Simulation summary

PET-OMat-S (machine-learned potential) predicts that Ta2V3Cr (R-3m, no. 166) has a mean atomic volume of 14.8 Å3/atom.
PBEsol gives Hg2Mg4SeTe5 (P3m1) (+1.6% uniaxial strain along [11-20]) a mean atomic volume of 32.8 Å3/atom.
r²SCANh+SOC gives strontium orthostannate (Cmce, no. 64) (pressurized to 2.5 GPa) a mean atomic volume of 14.5 Å3/atom.
SCAN gives Li2ZnSi (F-43m) a mean atomic volume of 13.5 Å3/atom. When Li2ZnSi (P-3m1) is measured, the volume is 16.06 Å³/atom (diffraction).
PET-MAD-S 1.6 (machine-learned potential) predicts that InGa3P2As2 (P3m1) (at 4 GPa) has a mean atomic volume of 21.7 Å3/atom.
PBEsol predicts that Ti4MoPt (P4/mmm, no. 123) has a mean atomic volume of 15.6 Å3/atom.
rSCAN predicts that Ta2WB6 (R-3m, no. 166) has a mean atomic volume of 9.0 Å3/atom.
r²SCAN-L gives MgGeS2 (R-3m, no. 166) a mean atomic volume of 18.9 Å3/atom.
PET-OMat-S (machine-learned potential) predicts that Zr5C2N3 (P-6m2, no. 187) has a mean atomic volume of 12.9 Å3/atom.
HISS predicts that RuPtO4 (Cmmm, no. 65) ((001) biaxial strain, ε = -1.2%) has a mean atomic volume of 10.2 Å3/atom.
r²SCAN+rVV10 predicts that Ti5S2Se6Te2 (P3m1) has a mean atomic volume of 22.6 Å3/atom.
MACE-MPA-0 (machine-learned potential) gives BaPd (P6_3/mmc, no. 194) a mean atomic volume of 32.6 Å3/atom.
r2SCAN gives CuGa3As2Te2 (P-4m2, no. 115) ((110) biaxial strain, ε = -0.5%) a mean atomic volume of 24.8 Å3/atom.
r2SCAN gives Ni2PdS4 (Cmmm, no. 65) a mean atomic volume of 15.6 Å3/atom.
HSE06 gives BiSbNb2O8 (Cm) a mean atomic volume of 14.1 Å3/atom.
HSE06 gives Au2HgSnTe4 (I-42m, no. 121) a mean atomic volume of 33.2 Å3/atom.
mBEEF gives Ca3Mg2Al (P4/mmm, no. 123) a mean atomic volume of 29.6 Å3/atom.
SevenNet-l3i5 (machine-learned potential) gives VTiCN (R3m, no. 160) (pressurized to 2.5 GPa) a mean atomic volume of 9.3 Å3/atom.
LDA predicts that TiPtSi (Pnma) has a mean atomic volume of 14.3 Å3/atom.
HSE06+D3 predicts that CuC4N3 (Ima2) has a mean atomic volume of 14.7 Å3/atom.
r2SCAN predicts that K2Cd2OSe2 (C2/m, no. 12) ((010) biaxial strain, ε = -3%) has a mean atomic volume of 24.3 Å3/atom.
PBEsol predicts that CaMgAgY (F-43m) (+1.2% uniaxial strain along [110]) has a mean atomic volume of 25.4 Å3/atom.
SevenNet-0 (machine-learned potential) predicts that molybdenum mononitride (P6_3/mmc, no. 194) ((11-20) biaxial strain, ε = +2.4%) has a mean atomic volume of 10.5 Å3/atom. In the lab, unstrained MoN (P63mc) shows a volume of 10.01 Å³/atom (diffraction).
MS-B86bl predicts that Ca2GaAl (Cmcm, no. 63) has a mean atomic volume of 25.8 Å3/atom.
PET-MAD-S 1.6 (machine-learned potential) predicts that Sc2Ti2O7 (C2/m) has a mean atomic volume of 13.1 Å3/atom.
HSE06 predicts that BaMn2PbGe (Cmcm, no. 63) (remark: not the ground state; doubtful) has a mean atomic volume of 26.2 Å3/atom.
PBEsol+SOC predicts that Mg3CdTe4 (P-4m2, no. 115) has a mean atomic volume of 33.6 Å3/atom.
r2SCAN predicts that LaPO3 (R3m, no. 160) has a mean atomic volume of 15.7 Å3/atom.
PBEsol+D3(BJ) predicts that BeHg3Te4 (P-4m2, no. 115) has a mean atomic volume of 29.9 Å3/atom.
PET-OMat-S (machine-learned potential) gives LaBi4AgS8 (R3m, no. 160) a mean atomic volume of 29.5 Å3/atom.
SevenNet-0 (machine-learned potential) predicts that YInSSe (R3m, no. 160) has a mean atomic volume of 27.7 Å3/atom.
rVV10 predicts that Ta2AuMg (P4/mmm) has a mean atomic volume of 18.6 Å3/atom.